Computed values

Task: estimate the PET-OMAD-S (machine-learned potential) result for tetragonal Re$_2$Al in I4/mmm (remark: without LO-TO splitting).
Answer: top optical phonon 361 cm⁻¹

Task: estimate the PET-OMat-S (machine-learned potential) result for orthorhombic MnFe$_2$Pt$_4$Ni$_5$ in Pmmm (remark: without LO-TO splitting).
Answer: top optical phonon 248 cm⁻¹

Q: What does DFT-PBEsol give for tetragonal Ag$_8$O$_3$S in P$\bar{4}$2m (remark: without LO-TO splitting)?
A: The top optical phonon is 562 cm⁻¹.

Q: What does DFT-PBEsol give for R8 elemental silicon (+1% equibiaxial strain in (0001)) (remark: without LO-TO splitting)?
A: The top optical phonon is 472 cm⁻¹.
Measurements on unstrained Si (diamond cubic, Fd-3m) find a highest zone-centre phonon of 520 cm⁻¹ (single crystal, micro-Raman).

Task: estimate the PET-OMAD-S (machine-learned potential) result for hexagonal Re$_3$P$_2$S$_3$ in P$\bar{6}$2m (remark: without LO-TO splitting).
Answer: top optical phonon 412 cm⁻¹

Task: estimate the SevenNet-l3i5 (machine-learned potential) result for orthorhombic HfTa$_5$Ti$_4$Si$_6$ in Amm2 (remark: without LO-TO splitting).
Answer: top optical phonon 410 cm⁻¹

Task: estimate the PET-OMat-S+D3(BJ) (machine-learned potential) result for HfNiSi in F-43m (at 8 GPa) (remark: without LO-TO splitting).
Answer: top optical phonon 345 cm⁻¹

Task: estimate the DFT-PBEsol result for an ultrathin sheet of gallium monosulfide (GaS) (remark: without LO-TO splitting).
Answer: top optical phonon 361 cm⁻¹

Task: estimate the EAM (force field) result for tetrataenite (NiFe) (+3% biaxial strain parallel to (100), zero out-of-plane strain) (remark: without LO-TO splitting).
Answer: top optical phonon 252 cm⁻¹

Q: What does PET-OMat-S (machine-learned potential) give for HfWMoC2 in R3m (remark: without LO-TO splitting)?
A: The top optical phonon is 617 cm⁻¹.

Q: What does EAM (force field) give for D022 TiAl3 in I4/mmm (-2.4% uniaxial strain along [110]) (remark: doubtful: it relaxed to a cell whose proportions differ from the given one's by over 8%; without LO-TO splitting)?
A: The top optical phonon is 289 cm⁻¹.

Task: estimate the DFT-PBEsol result for tetragonal lead zirconate titanate 50/50 (Pb$_2$ZrTiO$_6$) in I4mm (-1.5% equibiaxial strain in (001)) (remark: without LO-TO splitting).
Answer: top optical phonon 811 cm⁻¹

Task: estimate the DFT-r2SCAN result for fluorite-type cobalt disilicide (at 3 gigapascals) (remark: without LO-TO splitting).
Answer: top optical phonon 358 cm⁻¹

Task: estimate the PBE+D3 result for monoclinic Bi$_4$PO$_4$I in C2/m (remark: without LO-TO splitting).
Answer: top optical phonon 457 cm⁻¹

Q: What does MACE-MPA-0+D3(BJ) (machine-learned potential) give for zinc-blende mercury(II) selenide in F$\bar{4}$3m (remark: without LO-TO splitting)?
A: The top optical phonon is 116 cm⁻¹.
When HgSe (F-43m) is measured, the highest zone-centre phonon is 133 cm⁻¹ (90 K, Raman scattering).

Q: What does DFT-PBEsol give for ThPt2Si2 in P4/nmm (-3% biaxial strain in the (001) plane) (remark: without LO-TO splitting)?
A: The top optical phonon is 387 cm⁻¹.

Q: What does MACE-MPA-0 (machine-learned potential) give for monoclinic ScGa$_5$N$_6$ in Cm (remark: without LO-TO splitting)?
A: The top optical phonon is 669 cm⁻¹.

Task: estimate the DFT (LDA) result for tetragonal Cs$_2$GeBrI$_5$ in I4mm (lattice fixed to that of Cs$_2$SnBrI$_5$) (remark: without LO-TO splitting).
Answer: top optical phonon 188 cm⁻¹

Q: What does MACE-MPA-0 (machine-learned potential) give for trigonal ordered W$_{0.5}$Mo$_{0.5}$N in P$\bar{3}$m1 (remark: without LO-TO splitting)?
A: The top optical phonon is 632 cm⁻¹.

Task: estimate the DFT-PBEsol result for cubic BeNi in Pm$\bar{3}$m (-1.6% equibiaxial strain in (001)) (remark: without LO-TO splitting).
Answer: top optical phonon 512 cm⁻¹

Q: What does MACE-MPA-0+D3(BJ) (machine-learned potential) give for hexagonal bismuth tellurium chloride (BiTeCl) in P6$_3$mc (uniaxial ε_[0001] = +1.5%, ε$_⊥$ = 0) (remark: without LO-TO splitting)?
A: The top optical phonon is 211 cm⁻¹.

Task: estimate the DFT-r2SCAN result for cubic TiNbRu$_2$ in Fm$\bar{3}$m (at 5 gigapascals) (remark: without LO-TO splitting).
Answer: top optical phonon 225 cm⁻¹

Q: What does GFN1-xTB (tight binding) give for rhombohedral ordered In$_{0.4}$Ga$_{0.6}$P in R3m (at 6 gigapascals) (remark: without LO-TO splitting)?
A: The top optical phonon is 424 cm⁻¹.

Q: What does DFT-r2SCAN give for an ultrathin sheet of ordered AlSe$_{0.5}$S$_{0.5}$ (under an in-plane biaxial strain of -1%) (remark: without LO-TO splitting)?
A: The top optical phonon is 486 cm⁻¹.

Q: What does DFT (LDA) give for B2 ScAl in Pm-3m (-1.5% biaxial strain in the (001) plane) (remark: doubtful: differences from other cells or methods may come from unequal k-meshes, smearings or other settings; without LO-TO splitting)?
A: The top optical phonon is 300 cm⁻¹.

Q: What does SevenNet-0+D3(BJ) (machine-learned potential) give for Al2CO in P-6m2 (remark: without LO-TO splitting)?
A: The top optical phonon is 759 cm⁻¹.

Task: estimate the PET-OMAD-S+D3(BJ) (machine-learned potential) result for 6H-cadmium diiodide in P$\bar{3}$m1 (+3% equibiaxial strain in (0001)) (remark: without LO-TO splitting).
Answer: top optical phonon 141 cm⁻¹

Task: estimate the SevenNet-l3i5 (machine-learned potential) result for cubic Pd$_2$SbHg in Fm$\bar{3}$m (remark: without LO-TO splitting).
Answer: top optical phonon 113 cm⁻¹

Task: estimate the MACE-MPA-0+D3(BJ) (machine-learned potential) result for monoclinic Mg$_5$Zn$_2$O$_7$ in C2/m (remark: without LO-TO splitting).
Answer: top optical phonon 555 cm⁻¹

Q: What does DFT (LDA) give for trigonal WRu$_2$ in P$\bar{3}$m1 (lattice fixed to that of WMo$_2$) (remark: without LO-TO splitting)?
A: The top optical phonon is 202 cm⁻¹.

Q: What does GFN1-xTB (tight binding) give for cubic copper monobromide (CuBr) in Pa$\bar{3}$ (at 6 gigapascals) (remark: without LO-TO splitting)?
A: The top optical phonon is 234 cm⁻¹.
In experiments on CuBr (F-43m) at ambient pressure, the highest zone-centre phonon is 135 cm⁻¹ (77 K, inelastic neutron scattering).

Q: What does DFT-PBEsol give for rhombohedral magnesium germanium nitride (MgGeN$_2$) in R3m (remark: without LO-TO splitting)?
A: The top optical phonon is 820 cm⁻¹.